| Formula | Space group | System | experiment | Method | V/N [Å³ per atom] |
|---|---|---|---|---|---|
| HfZrO4 | Pc | -1% uniaxial strain along [010] | - | DFT-PBE | 11.4 |
| ordered GaP₀.₅As₀.₅ | P3m1 | +1.5% (0001) biaxial strain | - | DFT-r2SCAN | 22.0 |
| TiOTe | P3m1 | - | - | PBE+rVV10L | 18.9 |
| ordered PbSnSe₁.₅S₀.₅ | I4/mmm | pressurized to 1 GPa | - | PET-MAD-S 1.6 (machine-learned potential) | 27.3 |
| Co₂AlPb₂ | P3̄m1 | -1% (0001) biaxial strain | - | EAM (force field) | 21.7 |
| PtAu | R3̄m | - | - | DFT-r2SCAN | 16.3 |
| BiGaO₃ | Imma | - | - | SevenNet-l3i5 (machine-learned potential) | 12.1 |
| YCu₂InO₄ | P3̄m1 | - | - | DFT-PBEsol | 14.4 |
| ordered Hg₀.₅Zn₀.₅S | P3m1 | +1.6% (0001) biaxial strain | - | DFT (LDA) | 22.0 |
| HfPdSi₂ | Pmma | - | - | SevenNet-l3i5 (machine-learned potential) | 16.6 |
| divanadium carbide (V₂C) | Fd3̄m | - | V2C (Pbcn): volume = 10.99 Å³/atom (diffraction) | SevenNet-0 (machine-learned potential) | 10.9 |
| LuZnAlC₂ | P4̄m2 | - | - | DFT-PBE | 14.2 |